Simulation summary

PBE0 predicts that the cesium palladium sulfide Cs2PdS2 [Cmc2_1, No. 36] has a theoretical smallest direct gap of 3.253 eV. GGA-PBEsol predicts that the Fe-Pt-Au-Cu compound FePtAuCu [I-4m2, No. 119] has a mean atomic volume of 13.8 Å³/atom. GGA-PBEsol gives the magnesium silver bromide Mg2AgBr5 [Cmcm, No. 63] an electron band mass of 0.29 mₑ. LC-ωPBE predicts that Bi3O4At [P4/mmm, No. 123] has a strong-absorption edge at α = 10 × 10⁴ cm⁻¹ of 6.827 eV, a reflectivity at 589 nm of 12.61 %, a n(589 nm) of 2.101, an imaginary refractive index (589 nm) of 0.000, a n(193 nm) of 2.570 and an imaginary refractive index (193 nm) of 0.000. GGA-PBEsol predicts that the Mn-Ni compound MnNi4 [I4/m, No. 87] has a C44 of 142.3 GPa, a polycrystalline Poisson's ratio ν (Hill average) of 0.292, a longitudinal wave velocity of the polycrystalline aggregate of 6.098 km/s, a transverse acoustic velocity v_T in polycrystalline form of 3.303 km/s and a Debye temperature from elastic constants of 497.0 K. GGA-PBEsol predicts that Ge6STe5 [C2/m, No. 12] has a ρ of 6.267 g/cm^3, a mean distance to the closest neighbouring atom of 2.851 Å, a lattice parameter a of 21.28 Å, a b lattice parameter of 4.110 Å, a unit-cell parameter c of 7.107 Å and a conventional unit-cell parameter β of 109.4 °. r²SCAN+rVV10 gives the tungsten molybdenum vanadium telluride W2MoVTe8 [P3m1, No. 156] (-0.75% biaxial strain in the (0001) plane) a max. atomic spin moment m_s of 1.191 Bohr magnetons, an elastic strain energy of 1.430 meV per atom and an average in-plane stress (σ_xx + σ_yy)/2 (tensile > 0) of -1.156 GPa. r²SCAN gives Nb2AlC MAX phase a bulk elastic modulus of 182 GPa. Experimentally, it has a bulk modulus of 165 GPa (polycrystal, ultrasonic speeds of sound). GGA-PBEsol predicts that W4Ta3ReSn4 [Amm2] has a density of states within about 0.4 eV of the Fermi energy of 0.555 states/eV per atom. GGA-PBEsol gives the tantalum boride Ta2B [I4/mcm, No. 140] (+3% uniaxial strain along [100]) a density of states within about 0.2 eV of the Fermi energy of 0.483 states/eV per atom, an elastic strain energy of 16.39 meV per atom and a uniaxial stress (tension positive) of 12.66 GPa. MACE-MPA-0+D3(BJ) (machine-learned potential) predicts that the magnesium cadmium tin oxide Mg2CdSn3O6 [Cm, No. 8] (remark: without LO-TO splitting) has a highest Γ-point phonon frequency of 540 1/cm. r²SCAN+D3(BJ) gives C6H6AlIO2 [P-1, No. 2] a theoretical smallest direct gap of 3.377 eV. mBEEF predicts that L12 FePt3 (+1.6% uniaxial strain along [111], other dimensions held) (remark: not the ground state) has a density of states within about 0.2 eV of the Fermi energy of 0.842 states/eV per atom, a Fermi velocity averaged over the Fermi surface of 4.066 10⁵ m/s, a near-E_F spin polarization of -20.75 %, a max. atomic spin moment m_s of 3.513 Bohr magnetons, an elastic strain energy of 4.442 meV per atom and a uniaxial stress (tension positive) of 6.218 GPa. When unstrained FePt3 (Pm-3m) is measured, the ordered moment is 3.3 μB (for Fe). GGA-PBEsol gives the barium silver chromium telluride BaAgCrTe3 [P2_1/m, No. 11] (spins ferromagnetic) an E_f of -0.65 eV per atom. PET-OMat-S (machine-learned potential) gives Cd2Cu4S5Se [P3m1] (remark: without LO-TO splitting) a highest Γ-point phonon frequency of 318 1/cm. PET-OMat-S (machine-learned potential) predicts that Rb2PbBr4 [C2/m] (remark: doubtful: it relaxed to a cell whose proportions differ from the given one's by over 8%) has a bulk elastic modulus of 9 GPa. LDA gives SnAu2GeP4 [I-42m, No. 121] (remark: doubtful: it includes the strain energy of another functional's geometry) an E_f of 0.06 eV per atom. HSE06 gives the cesium strontium bismuth bromide CsSrBiBr6 [P-31c, No. 163] a ρ of 3.651 g/cm^3, a mean distance to the closest neighbouring atom of 2.986 Å, a lattice parameter a of 7.767 Å, a unit-cell parameter c of 15.82 Å and an avg. NN distance at the Sr site (6 neighbors) of 3.061 Å. PBEsol+DMFT predicts that MgMn2Hg2Te5 [Cm] (on the lattice of MgCd2Hg2Te5) has a largest long-lived d-shell local moment in the paramagnetic state of 4.832 Bohr magnetons and a maximum equal-time d-shell moment of 4.849 Bohr magnetons. GGA-PBEsol predicts that Mg4CuGa [I422] (+2.4% biaxial strain in the (110) plane) has a mean atomic volume of 19.4 Å³/atom. OFR2 predicts that the Ir-Sn compound IrSn4 [Ccce, No. 68] (-1% uniaxial strain along [001]) (remark: doubtful) has a density of states within about 0.2 eV of the Fermi energy of 0.383 states/eV per atom. GGA-PBEsol gives the Cu-Au compound CuAu5 [C2/m, No. 12] a density of states within about 0.2 eV of the Fermi energy of 0.283 states/eV per atom. GGA-PBEsol predicts that SiSn [P6_3/mmc, No. 194] has an E_f of 0.31 eV per atom. GGA-PBEsol gives ZnIn4P4Se [R3m, No. 160] (+2.4% biaxial strain in the (0001) plane) an elastic strain energy of 11.47 meV per atom and an average in-plane stress (σ_xx + σ_yy)/2 (tensile > 0) of 3.020 GPa.